Crystal	Space group	Case	Functional	Result	measured
Co2PtNi3	Amm2	(010) surface, 3.9 Å film	PBEsol+SOC	density of electronic states g(E) within roughly 0.2 eV on either side of the Fermi level 1.565 states/eV per atom; max. atomic spin moment m_s 1.984 Bohr magnetons; maximum absolute local orbital moment 0.229 Bohr magnetons	-
Co₂CaAs₂	No. 129	-	HISS	density of electronic states g(E) within roughly 0.2 eV on either side of the Fermi level 0.363 states/eV per atom; spin polarization near E_F -2.97 %; max. atomic spin moment m_s 1.356 Bohr magnetons	Co2CaAs2 (I4/mmm): ordered moment = 0.37 μB (for Co, 10 K, saturation magnetisation)
(100)-oriented NiCaSi₃ surface	No. 107	6.1 Å thick film	DFT-LDA	density of electronic states g(E) within roughly 0.2 eV on either side of the Fermi level 0.532 states/eV per atom	-
Ti2Ge	P4/nmm	(101) surface, 9.7 Å film	HSE	density of electronic states g(E) within roughly 0.2 eV on either side of the Fermi level 0.656 states/eV per atom	-